Computed values

WC gives CoPt3AgCd3 (P4mm) an average volume per atom of 16.2 A^3/atom.

PBE+U gives Gd3P4Pd7 (C2/m, monoclinic) an average volume per atom of 17.1 A^3/atom. Measurements on it find a volume of 16.67 Å³/atom (293 K, diffraction).

GGA-PBEsol predicts that C40 NbSi2 (P6422) (-2.4% biaxial strain in the (0001) plane) has an average volume per atom of 13.8 A^3/atom. Experimentally, unstrained NbSi2 (P6222) has a volume of 14.60 Å³/atom (diffraction).

PET-OMAD-S (machine-learned potential) gives Ge3Si7Sn4 (R3m, rhombohedral) (+1% biaxial strain in the (10-10) plane) an average volume per atom of 24.5 A^3/atom.

MS2 gives delta-NV an average volume per atom of 8.6 A^3/atom. Measurements on it find a volume of 8.79 Å³/atom (diffraction).

rev-vdW-DF2 gives AlB2N3 (Cm, monoclinic) (+1.2% biaxial strain in the (001) plane) an average volume per atom of 9.1 A^3/atom.

r²SCAN gives AuHO2 (Pmn21, orthorhombic) (remark: doubtful: the cell's symmetry or starting geometry may have kept it from a lower structure) an average volume per atom of 10.1 A^3/atom.

PET-OMAD-S (machine-learned potential) gives LiSbTe2 (R-3m) (-1% biaxial strain in the (0001) plane) an average volume per atom of 26.9 A^3/atom.

PBEsol+D3(BJ) predicts that Sn2CSe6 (C222) has an average volume per atom of 31.5 A^3/atom.

GFN1-xTB (tight binding) gives Sn (Ia-3) (-1% uniaxial strain along [001]) an average volume per atom of 29.9 A^3/atom. Measurements on unstrained Sn (I41/amd) find a volume of 27.06 Å³/atom (298 K, diffraction).

PET-OMAD-S (machine-learned potential) predicts that AgAs3Cu4S4 (Pm, monoclinic) has an average volume per atom of 18.9 A^3/atom.

GGA-PBE gives CoMo2S4 (C2/m, monoclinic) (-1% biaxial strain in the (010) plane) an average volume per atom of 15.0 A^3/atom. Experiment gives unstrained CoMo2S4 (C2/m) a volume of 15.82 Å³/atom (diffraction).